DFT results

TiLu2SiO7 (Cm, monoclinic); GGA-PBEsol; calculated widest DOS gap near the Fermi level EF 4.210 eV; calculated HOMO-LUMO gap 4.210 eV
SnK2Se3 (P-1, triclinic), V(Sn) (q = 0), 36-atom cell; HSE06 hybrid DFT; calculated widest DOS gap near the Fermi level EF 2.172 eV; calculated HOMO-LUMO gap 2.172 eV
Cs3TeO3F3 (R3); HSE06 hybrid DFT; calculated widest DOS gap near the Fermi level EF 4.829 eV; calculated HOMO-LUMO gap 4.829 eV
ordered In0.25Ga0.25Al0.5N (P3m1, trigonal); DSH; calculated widest DOS gap near the Fermi level EF 2.644 eV; calculated HOMO-LUMO gap 2.644 eV
Hf3N2O3 (Cmc2_1, orthorhombic), S(N) (3-fold site), 1 in 8; r2SCAN+D3(BJ); calculated widest DOS gap near the Fermi level EF 3.240 eV; calculated HOMO-LUMO gap 0.000 eV
MgCu2GeTe4 (I-42m); HSE06 hybrid DFT (remark: doubtful); calculated widest DOS gap near the Fermi level EF 1.012 eV
Cd4ZnTe5 (I-4), Sb substituting for Te (next to 3 Cd and 1 Zn), 1 in 15; WC; calculated widest DOS gap near the Fermi level EF 0.617 eV; calculated HOMO-LUMO gap 0.000 eV; vs expt.: Cd0.8Zn0.2Te (alloy, F-43m): optical gap = 1.57 eV (300 K, transmission cut-on energy, optical transmission)
In4Ga2AlP7 (R3m), neutral In vacancy (site 4 of 4), 42-atom cell; HSE06 hybrid DFT (remark: doubtful: the moment doesn't fit the electron count, so bands are partly filled on this k-mesh); calculated widest DOS gap near the Fermi level EF 0.407 eV; calculated HOMO-LUMO gap 0.000 eV; net magnetic moment of the simulation cell (spin only) 1.5 μB; maximum local spin moment 0.352 μB
HgCd5S4Te2 (P1, triclinic); HISS; calculated widest DOS gap near the Fermi level EF 1.141 eV; calculated HOMO-LUMO gap 1.141 eV
Na2YTlBr6 (R3); MS0; calculated widest DOS gap near the Fermi level EF 4.349 eV; calculated HOMO-LUMO gap 4.349 eV
NiSiO3 (C2/c); DD-RSH-CAM; calculated widest DOS gap near the Fermi level EF 6.912 eV; calculated HOMO-LUMO gap 6.912 eV; maximum local spin moment 1.861 μB
α-PbO2-type germanium dioxide; DD-r2SCANH; calculated widest DOS gap near the Fermi level EF 5.165 eV; calculated HOMO-LUMO gap 5.165 eV; vs expt.: GeO2 (rutile, P42/mnm): band gap = 4.68 eV (10 K, optical absorption)
ordered CdS0.25Se0.25Te0.5 (Amm2, orthorhombic), Cd(Te) (q = 0), 32-atom cell; GGA-PBEsol; calculated widest DOS gap near the Fermi level EF 0.478 eV; calculated HOMO-LUMO gap 0.478 eV
Ba2H2O2ClI (P3m1), Se substituting for Cl, 1 in 4; DD-PBE0; calculated widest DOS gap near the Fermi level EF 4.172 eV; net magnetic moment of the simulation cell (spin only) 1 μB; maximum local spin moment 0.526 μB
cadmium iodide, 2D sheet; rev-vdW-DF2; calculated widest DOS gap near the Fermi level EF 2.396 eV; calculated HOMO-LUMO gap 2.396 eV
Sc4C3 (I-43d, cubic), Bi(Sc), 1 in 16; PBE0; calculated widest DOS gap near the Fermi level EF 1.905 eV; calculated HOMO-LUMO gap 1.905 eV
ordered Ba0.5Sr0.5MgBi2 (I4mm, tetragonal); HSE06 hybrid DFT (remark: doubtful: the k-points may have missed a band edge, or a crossing of bands); calculated widest DOS gap near the Fermi level EF 0.222 eV; calculated HOMO-LUMO gap 0.222 eV
NaMoO2 (P-1), neutral Mo-on-Na antisite (site 2 of 2), 32-atom cell; DFT-LDA; calculated widest DOS gap near the Fermi level EF 0.605 eV; calculated HOMO-LUMO gap 0.000 eV
Al6As5Sb (Pm, monoclinic); r2SCAN+D3(BJ); calculated widest DOS gap near the Fermi level EF 1.246 eV; calculated HOMO-LUMO gap 1.246 eV
GaBiTeO6 (P312, trigonal), Zn(Ga), 1 in 6; HSE06 hybrid DFT; calculated widest DOS gap near the Fermi level EF 3.435 eV; calculated HOMO-LUMO gap 0.000 eV; vs expt.: undoped GaBiTeO6 (P312): band gap = 3.49 eV (298 K, UV-vis diffuse reflectance)
pyrochlore lutetium titanate, W(Ti), 1 in 8; DD-PBE0; calculated widest DOS gap near the Fermi level EF 2.589 eV; calculated HOMO-LUMO gap 0.867 eV; net magnetic moment of the simulation cell (spin only) 2 μB
TaLaN2O (Pmc2_1, orthorhombic), O(i) (q = 0), 40-atom cell; PBE0; calculated widest DOS gap near the Fermi level EF 2.673 eV; calculated HOMO-LUMO gap 2.673 eV; vs expt.: undoped TaLaN2O (monoclinic perovskite, C2/m): band gap = 1.95 eV (powder, UV-vis diffuse reflectance)
TaAg3SSe3 (R3m, rhombohedral); DD-RSH-CAM; calculated widest DOS gap near the Fermi level EF 3.256 eV; calculated HOMO-LUMO gap 3.256 eV
anatase titanium dioxide; HSE03; calculated widest DOS gap near the Fermi level EF 3.367 eV; calculated HOMO-LUMO gap 3.367 eV; vs expt.: band gap = 3.2 eV (anatase)
Sr2Cu2ZrSe5 (C2/m), neutral Cu vacancy, 30-atom cell; HSE06 hybrid DFT; calculated widest DOS gap near the Fermi level EF 0.676 eV; calculated HOMO-LUMO gap 0.000 eV
In3AlP3As (Pmm2), neutral As vacancy, 32-atom cell; HSE03 (remark: doubtful: the moment doesn't fit the electron count, so bands are partly filled on this k-mesh); calculated widest DOS gap near the Fermi level EF 0.572 eV; calculated HOMO-LUMO gap 0.000 eV; net magnetic moment of the simulation cell (spin only) 0.505 μB; maximum local spin moment 0.045 μB
Mg3Rb2GeP4 (C222, orthorhombic), H(i) (q = 0), 30-atom cell; HSE06 hybrid DFT; calculated widest DOS gap near the Fermi level EF 1.486 eV; calculated HOMO-LUMO gap 0.000 eV
ordered GeSe0.75Te0.25 (Pmn2_1, orthorhombic); HSE06 hybrid DFT; calculated widest DOS gap near the Fermi level EF 1.080 eV; calculated HOMO-LUMO gap 1.080 eV
ordered Mg0.5Zn0.5S0.75Te0.25 (Cm, monoclinic), Al(Mg) (next to 2 S and 2 Te), 12.5% Al; HSE06 hybrid DFT; calculated widest DOS gap near the Fermi level EF 2.324 eV; calculated HOMO-LUMO gap 0.000 eV
Na2BiSbTe4 (P2/m), Ti substituting for Sb, 1 in 4; HSE06 hybrid DFT; calculated widest DOS gap near the Fermi level EF 1.452 eV; calculated HOMO-LUMO gap 1.452 eV; net magnetic moment of the simulation cell (spin only) 1 μB; maximum local spin moment 1.000 μB
PbSrBa2Se4 (P2/m, monoclinic), Sr(Ba) (q = 0) (site 1 of 2), 32-atom cell; HSE06 hybrid DFT; calculated widest DOS gap near the Fermi level EF 2.903 eV; calculated HOMO-LUMO gap 2.903 eV
K3H2GeNO3 (P-1), Ga substituting for Ge, 1 in 4; r2SCANh; calculated widest DOS gap near the Fermi level EF 2.671 eV; calculated HOMO-LUMO gap 1.823 eV; net magnetic moment of the simulation cell (spin only) 1 μB; maximum local spin moment 0.479 μB